First-principles data

With TM, we obtain for ruthenium iridium germanide (RuIr2Ge) (space group Fm-3m) (remark: doubtful) an atomic volume of 14.4 Å³/atom. Calculations on RhAg3Cu4 intermetallic (space group P2/m) (+0.8% biaxial strain in the (001) plane) with DFT-PBEsol yield an atomic volume of 13.9 Å³/atom. With r2SCAN+D3(BJ), we obtain for Sr3In2O4Te2 (space group R-3m) (at 3 GPa) (remark: doubtful: it relaxed to a cell whose proportions differ from the given one's by over 8%) an atomic volume of 19.3 Å³/atom. Calculations on C6H12N2PdS4 (space group P-1) with PET-OMat-S+D3(BJ) (machine-learned potential) (remark: doubtful: it relaxed to a cell whose proportions differ from the given one's by over 8%) yield an atomic volume of 11.1 Å³/atom. With rev-vdW-DF2, we obtain for ZrNiBi intermetallic (space group Cmcm) an atomic volume of 21.8 Å³/atom. With DFT-PBEsol, we obtain for NaBaAgTiS4 (space group I-4) an atomic volume of 23.9 Å³/atom. Calculations on Co6PdPt3Ni4 (space group P1) with DFT-r2SCAN yield an atomic volume of 12.1 Å³/atom. Calculations on magnesium scandium sulfide (MgSc3S) (space group Cmmm) with DFT-r2SCAN yield an atomic volume of 23.0 Å³/atom. Calculations on RbCaVI2Cl4 (space group C2) (spins ferromagnetic) with DFT-PBEsol yield an atomic volume of 33.2 Å³/atom. Experiment gives unstrained Sr (Fm-3m) a volume of 56.32 Å³/atom (diffraction). Calculations on body-centered cubic Sr (+1.5% biaxial strain in the (111) plane) with r2SCAN+rVV10 yield an atomic volume of 56.3 Å³/atom. With DFT-HSE06, we obtain for hemusite (Cu6SnMoS8) (at 2 GPa) an atomic volume of 19.5 Å³/atom. With DFT-PBEsol, we obtain for Ti2VNi3 intermetallic (space group R-3m) (+1% uniaxial strain along [1-100]) an atomic volume of 12.7 Å³/atom. With rev-vdW-DF2, we obtain for copper molybdenum selenide (Cu2MoSe4) (space group I-42m) an atomic volume of 23.3 Å³/atom. Experiment gives Ag2SO3 (P21/c) a volume of 14.69 Å³/atom (diffraction). Calculations on Ag2SO3 (space group P21/c) with DFT-r2SCAN yield an atomic volume of 14.6 Å³/atom. With DFT-PBEsol, we obtain for rubidium lithium tantalum oxide (RbLi3Ta4O12) (space group Im-3) an atomic volume of 11.2 Å³/atom. Calculations on mercury bismuth iodide (Hg3BiI3) (space group Pm) with PET-OMAD-S (machine-learned potential) yield an atomic volume of 38.7 Å³/atom. Calculations on CdHg3Mg4S2Se6 (space group Cm) with PET-MAD-S 1.6 (machine-learned potential) yield an atomic volume of 27.1 Å³/atom. With PET-MAD-S 1.6 (machine-learned potential), we obtain for scandium tin selenide (Sc2SnSe) (space group Cmcm) an atomic volume of 22.4 Å³/atom. With HISS, we obtain for NbCo6Ag5 intermetallic (space group Cmmm) (remark: doubtful) an atomic volume of 15.5 Å³/atom. Calculations on BaMoAsO6 (space group P-31c) with DFT-PBEsol (remark: doubtful) yield an atomic volume of 14.4 Å³/atom. When C40H42 (P-1) is measured, the volume is 9.24 Å³/atom (100 K, diffraction). Calculations on C40H42 (space group P-1) with rVV10 yield an atomic volume of 8.8 Å³/atom. Calculations on TiAg2Al (space group Fm-3m) with DFT (LDA) yield an atomic volume of 15.6 Å³/atom. With PET-OMat-S (machine-learned potential), we obtain for SiGe (space group P4322) an atomic volume of 21.9 Å³/atom. With PET-OMAD-S (machine-learned potential), we obtain for LaYNi2Ge4 (space group Amm2) (+0.75% biaxial strain in the (001) plane) an atomic volume of 18.1 Å³/atom.